Q: What does DFT-PBEsol give for ordered CuIn0.5Al0.5O2 (space group C2/m, monoclinic) (-0.5% uniaxial strain along [100])?
A: The theoretical minimum direct band gap is 1.205 eV.

Task: estimate the PBE0 result for GeSi3 (space group Cm) (-1% uniaxial strain along [001]).
Answer: theoretical minimum direct band gap 1.657 eV

Task: estimate the DFT-PBE result for InAlO3 (space group R32) (on the lattice of InGaO3).
Answer: theoretical minimum direct band gap 2.379 eV

Q: What does GW (G0W0 from PBEsol) give for Mo2S3Se (space group P3m1)?
A: The theoretical minimum direct band gap is 1.752 eV.

Q: What does DFT-HSE06 give for TiGe (space group F-43m, cubic)?
A: The theoretical minimum direct band gap is 0.669 eV.

Task: estimate the DFT-HSE06 result for Be2AlN2Cl (space group P-6m2, hexagonal).
Answer: theoretical minimum direct band gap 3.371 eV

Q: What does DFT-PBEsol give for rhombohedral KNbO3 (space group R3m, rhombohedral) (+1.6% biaxial strain in the (0001) plane)?
A: The theoretical minimum direct band gap is 3.461 eV.

Q: What does HSE06@PBE give for BaSrHfZrO6 (space group P2/m) (at 4 GPa)?
A: The theoretical minimum direct band gap is 5.401 eV.

Q: What does DFT-HSE06 give for LaTaO4 (space group P-4m2) (on the lattice of YTaO4)?
A: The theoretical minimum direct band gap is 3.428 eV.

Q: What does DFT-HSE06 give for γ-GaSe?
A: The theoretical minimum direct band gap is 1.544 eV.
When it is measured, the band gap is 2.0 eV.

Q: What does HSE06@PBE give for ordered In0.25Ga0.25Al0.5N (space group P-42m, tetragonal) (+6.75% shear strain between [110] and [001])?
A: The theoretical minimum direct band gap is 2.985 eV.

Q: What does PBEsol0 give for Ga2GeSiO7 (space group Cm, monoclinic) (on the lattice of In2GeSiO7)?
A: The theoretical minimum direct band gap is 3.749 eV.

Task: estimate the DFT-r2SCAN result for MgZnO2 (space group Pm).
Answer: theoretical minimum direct band gap 2.337 eV
Experiment gives MgZnO2 (alloy, P63mc) a band gap of 4.5 eV (film).

Task: estimate the DFT-HSE06 result for cubic SrTiO3 (space group Pm-3m).
Answer: theoretical minimum direct band gap 3.618 eV
When it is measured, the smallest direct gap is 3.77 eV (cubic perovskite, single crystal, 300 K, spectroscopic ellipsometry).

Q: What does GW (G0W0 from PBE) give for B1 AlN?
A: The theoretical minimum direct band gap is 7.155 eV.
As measured, AlN (F-43m) has a smallest direct gap of 5.93 eV (film, spectroscopic ellipsometry).

Q: What does DFT-HSE06 give for ordered AlP0.2As0.8 (space group I-4m2, tetragonal)?
A: The theoretical minimum direct band gap is 2.311 eV.